Simulation summary

Within r²SCAN, D03 Mn3Si is found to have an atomic volume of 11.2 Å3/atom. Experiment gives it a volume of 11.67 Å³/atom (diffraction).

Ni2Si [Pnma] was studied in r²SCAN, where its atomic volume equals 10.7 Å3/atom. In the lab, it shows a volume of 10.92 Å³/atom (diffraction).

V5GeSi2 [No. 140] was studied in r²SCAN, where its atomic volume equals 13.2 Å3/atom.

Ca3ZnSi2 [No. 11] was studied in r²SCAN, where its atomic volume equals 23.7 Å3/atom.